DFT results

compound & symmetry & case & functional & ionization energy [eV] & lab value \\
\hline
filled skutterudite Fe₄P₁₂U (110) surface & - & terminated by a half layer of P, with P beneath, from the bulk band edges & r2SCAN & 5.4 & - \\
AsSr (11-20) surface & P-62m & terminated by 2 Sr, with Sr and 6 As beneath, from the bulk band edges & r2SCAN+rVV10 & 2.1 & - \\
GdFeO3-type barium zirconium sulfide (010) surface & - & BaS-terminated, with S beneath, from the bulk band edges & HSE06 & 4.6 & - \\
CdZnGe2As4 & I-4 & (001) surface, ending in half a plane of As over ZnGe, from the bulk band edges & HSE06 & 5.3 & - \\
thortveitite-type indium germanate (110) surface & - & terminated by 2 O, with In beneath, from the bulk band edges & HSE06 & 8.8 & - \\
Bi₆MgO₁₆S₂ (100) surface & C2 & O-terminated, with O beneath, from the bulk band edges & HSE06 & 6.5 & - \\
Sr(H2PO2)2 & C2/c & (001) surface, ending in HO over O, from the bulk band edges & HSE06 & 8.0 & - \\
rhombohedral Sb2Se3 & R-3m & (0001) surface, ending in Se over Sb, from the bulk band edges & HSE06 & 5.2 & Sb2Se3 (orthorhombic, Pbnm setting, Pnma): ionisation energy 5.13 eV ((100) face, XPS valence band edge and secondary electron cut-off) \\